r²SCAN predicts that orthorhombic Cu₂MgSiSe₃S(010) [Pmn2₁] has a surface energy of 0.2 J/m2. r2SCAN+rVV10 predicts that scheelite-type sodium pertechnetate has a magnetic moment of 0.0 μB/atom. r2SCANh predicts that monoclinic CdCo₇B₁₆O₃₂ [C2] has a formation energy of -2.3 eV/atom. r²SCAN predicts that cubic Fe₁₃Ge₃ [Pm3̄m] has a largest atomic moment of 2.88 μB, a magnetisation of 2.03 T, a size of the spin polarisation at Fermi level of 48 % and a lead of parallel spins over the best other order of 100 meV per magnetic atom. r²SCAN gives hexagonal PrAgGe [P6₃mc] a formation energy of -0.7 eV/atom. r2SCAN+U gives ZnMoO4 [P-1] a calculated least direct gap of 4.01 eV. Measurements on it find an optical gap of 3.96 eV (roughly, as the cut-off of a 2 mm thickness, at an unstated temperature, by optical transmission, on a single crystal). r²SCAN gives cubic Ni₃Al₁₅Ge₄(110) [Im3̄m] (spin polarisation off) a surface energy of 1.3 J/m2. r²SCAN predicts that the (201) surface of RbAg3Sb2 [C2/m] has a surface energy of 0.3 J/m2. r²SCAN gives triclinic Ba₂MoO₅ [P1] a depth of the self-trapped hole's level of 1.56 eV, a hole self-trapping energy of 0.70 eV and a depth of the level of a hole self-trapped on O of 1.56 eV. r2SCAN+rVV10 gives Tm4AsS3 [Pm-3m] a formation energy of -2.2 eV/atom. r2SCAN+U predicts that triclinic CaLaFeSbO₆ [P1] has a largest atomic moment of 3.43 μB, a magnetisation of 0.00 T and a lead of parallel spins over the best other order of -9 meV per magnetic atom. HSE gives orthorhombic NdPS [Pnma] (remark: 4f levels left out) a calculated least direct gap of 1.20 eV and a calculated band gap with spin-orbit coupling of 0.78 eV.